HISS predicts that MgTiBr6 (R-3) has a calculated bandgap energy of 2.74 eV. r²SCAN predicts that orthorhombic MoO$_8$Ta$_2$ (Cmm2, no. 35) (biaxially strained by +0.8% in the (100) plane) has an a of 3.774 Å, a unit cell dimension b of 20.81 Å, a unit-cell edge length c of 3.927 Å, a theoretical density of 6.308 g/cm³, a nearest-neighbor distance averaged over all atoms of 1.873 Å and a smallest first-neighbour distance of oxygen of 1.715 Å. GFN1-xTB (tight binding) gives orthorhombic Ga$_5$InP$_6$ (Pmm2, no. 25) (remark: without LO-TO splitting) a highest-frequency Γ mode without LO–TO splitting of 353 cm^-1. PBEsol predicts that tetragonal Au$_2$Ge$_2$Np (I4/mmm, no. 139) (remark: not the ground state) has a heat of formation of -0.05 eV atom⁻¹. HSE06 predicts that Pd2SeS3 (P21) (-2.4% biaxial strain in the (001) plane, other dimensions held) has a calculated bandgap energy of 0.93 eV. HSE06 predicts that trigonal As$_2$BaZn$_2$ (P$\bar{3}$m1, no. 164) (biaxially strained by +1% in the (0001) plane) has a lowest photon energy hν with α ≥ 10 μm⁻¹ of 1.890 eV, an optical reflectance for 589 nm light of 40.88 %, a RI at 589 nm of 4.308, an imaginary part of the refractive index at 589 nm of 0.987, a RI at 193 nm of 1.355 and an imaginary part of the refractive index at 193 nm of 2.383. r²SCAN+D3(BJ) predicts that hexagonal SnYZn (P6$_3$/mmc, no. 194) (biaxially strained by +1% in the (0001) plane) has a density of electronic states g(E) within roughly 0.2 eV on either side of the Fermi level of 0.429 states/eV per atom and a mean in-plane stress σ$_∥$ (positive = tensile) of 1.320 GPa. rVV10 gives triclinic C$_{20}$H$_{16}$ (P$\bar{1}$, no. 2) (pressure: 1.5 GPa) (remark: doubtful: the cell isn't fully relaxed) an average volume per atom of 8.3 A^3/atom. In experiments on C20H16 (P-1) at ambient pressure, the volume is 9.36 Å³/atom (143 K, diffraction). r²SCAN+rVV10 gives monoclinic Se$_7$Sn$_8$Te (Cm, no. 8) a calculated bandgap energy of 0.81 eV. LDA predicts that orthorhombic GaHg$_2$RbTe$_4$ (I222, no. 23) (remark: doubtful) has a directionally averaged hole effective mass (harmonic mean) of 0.710 m0. PBEsol+SOC predicts that tetragonal neptunium hexaboride (P4/mmm, no. 123) has a net magnetization of 0.00 Bohr magnetons per atom. r²SCAN predicts that monoclinic copper germanium selenide (Cc, no. 9) (+3.6% shear deformation between [100] and [010]) has a nearest-neighbor distance averaged over all atoms of 2.384 Å, a smallest first-neighbour distance of germanium of 2.364 Å and a d$_{max}$ from Ge to its first coordination shell of 2.509 Å. LDA gives tetragonal Al$_2$CuNi (P4/mmm, no. 123) (biaxially strained by -1% in the (001) plane) an average volume per atom of 11.8 A^3/atom. r²SCAN+rVV10 gives trigonal PtSn$_2$Te$_6$ (P$\bar{3}$m1, no. 164) an average volume per atom of 29.7 A^3/atom. PBEsol gives In2Al5P6As (R3m) an average volume per atom of 22.1 A^3/atom. r²SCAN gives rhombohedral silver arsenate (R3c, no. 161) (-1% strain applied along the [11$\bar{2}$0] axis) an E$_{strained}$ − E$_{unstrained}$ of 0.151 meV per atom and a longitudinal stress in uniaxial tension (+) or compression (−) of -0.284 GPa.